Benchmark for C5H5N3OS (P21/c)

### Volume
| source | value | notes |
|---|---|---|
| r2SCAN+rVV10 | 10.85 Å³/atom | calculated |
| lab | 11.65 Å³/atom | 298 K, diffraction |